Simulation summary

Calculations on tetragonal LiCaSb (P4/nmm) (+1% isotropic strain within the (001) plane) with DFT-PBEsol yield a volume of 24.6 Å³/atom.

With DFT (LDA), we obtain for HgZnS2 (R3m) (+3% biaxial strain in the (0001) plane) a volume of 22.4 Å³/atom.

With rVV10, we obtain for trigonal ordered Sn0.5Ge0.5O2 (P-3m1) (-2% isotropic strain within the (0001) plane) a volume of 12.3 Å³/atom.

With DFT-PBE, we obtain for rhombohedral Cu2PBr (R3m) a volume of 20.2 Å³/atom.

With PBE+rVV10L, we obtain for orthorhombic V3Mn (Cmmm) (uniaxial [001] strain of +2.4%) a volume of 12.6 Å³/atom.

Calculations on tetragonal KLaTiO4 (P4/nmm) with DFT-PBEsol yield a volume of 14.0 Å³/atom. In experiments on it, the volume is 14.20 Å³/atom (298 K, diffraction).

Calculations on Heusler Co2MnGa with DFT-r2SCAN yield a volume of 11.4 Å³/atom.

Calculations on tetragonal Ag2CuIn (I-4m2) with DFT-PBEsol yield a volume of 16.4 Å³/atom.

Calculations on rhombohedral YBiTeSe (R3m) with DFT-PBE yield a volume of 31.2 Å³/atom.

Calculations on cinnabar-phase HgSe (P3_121) with DFT (LDA) yield a volume of 22.3 Å³/atom. When HgSe (F-43m) is measured, the volume is 27.98 Å³/atom (diffraction).

Calculations on orthorhombic Si2GeO6 (C222) (-0.8% isotropic strain within the (001) plane) with rigid-ion Morse (force field) yield a volume of 14.8 Å³/atom.

Calculations on tetragonal Rb2FCl (P4/mmm) with PET-MAD-S 1.6 (machine-learned potential) yield a volume of 30.5 Å³/atom.

With DFT-PBE, we obtain for A-type Pr2O3 (P-3m1) (uniaxial [1-100] strain of -1.5%) a volume of 15.3 Å³/atom. Experiment gives unstrained Pr2O3 (P321) a volume of 15.40 Å³/atom (diffraction).

With rev-vdW-DF2, we obtain for monoclinic Sn3Ge5Se7Te (Pm) a volume of 25.6 Å³/atom.

Calculations on tetragonal Be2Cd3S4Te (I-4m2) with DFT-PBEsol yield a volume of 21.6 Å³/atom.

Calculations on trigonal InGaAlP3 (P3m1) (P3m1 atomic arrangement with 17% mixed pairs) with DFT-PBE yield a volume of 22.6 Å³/atom.

With SevenNet-l3i5+D3(BJ) (machine-learned potential), we obtain for wurtzite AlAs (P63mc) a volume of 22.8 Å³/atom. In experiments on AlAs (F-43m), the volume is 22.67 Å³/atom (diffraction).

With DFT-PBE, we obtain for monoclinic MoNbAl4 (P2) (at 5 gigapascals) a volume of 15.6 Å³/atom.

Calculations on monoclinic HgMg7S6Se2 (Cm) with SevenNet-l3i5+D3(BJ) (machine-learned potential) yield a volume of 23.6 Å³/atom.

With DFT-PBEsol, we obtain for L11 NiCu (R-3m) (-1.2% isotropic strain within the (0001) plane) a volume of 10.7 Å³/atom.

With PET-MAD-S 1.6 (machine-learned potential), we obtain for L12 LaSn3 (Pm-3m) a volume of 27.2 Å³/atom. Experiment gives it a volume of 27.17 Å³/atom (diffraction).

Calculations on Cd (P6/mmm) with DFT-PBE yield a volume of 23.6 Å³/atom. Experiment gives Cd (P63/mmc) a volume of 21.59 Å³/atom (diffraction).

With DFT-r2SCAN, we obtain for W2CoPt (Pmm2) (at 2 GPa) a volume of 14.1 Å³/atom.

With CHGNet 0.3.0 (machine-learned potential), we obtain for spinel CuCo2S4 (at 10 gigapascals) a volume of 14.1 Å³/atom. Experimentally, CuCo2S4 (Fd-3m) at ambient pressure has a volume of 15.14 Å³/atom (diffraction).

Calculations on tetragonal ErNi9Ge2 (I4_1/amd) with DFT-PBE yield a volume of 12.6 Å³/atom.

With DFT-PBE, we obtain for rhombohedral Nb3V3Fe5Zn (R3m) a volume of 13.7 Å³/atom.

Calculations on B2 W0.5Mo0.5 with SevenNet-l3i5 (machine-learned potential) yield a volume of 16.0 Å³/atom.

With GFN1-xTB (tight binding), we obtain for triclinic Sn2Si7C (P1) (+2.4% isotropic strain within the (001) plane) a volume of 21.4 Å³/atom.

Calculations on hexagonal ordered In0.5Al0.5N (P-6m2) with DFT-r2SCAN yield a volume of 12.6 Å³/atom.

Calculations on trigonal S (P3_121) with r2SCAN+D3(BJ) yield a volume of 24.8 Å³/atom. When S (Fddd) is measured, the volume is 25.32 Å³/atom (diffraction).

With MACE-MPA-0 (machine-learned potential), we obtain for hexagonal TiCo6Ge6 (P6/mmm) (-2% isotropic strain within the (11-20) plane) a volume of 12.8 Å³/atom.

With DFT (LDA), we obtain for MgCdZn4S6 (R3m) (+0.5% biaxial strain in the (11-20) plane) a volume of 20.1 Å³/atom.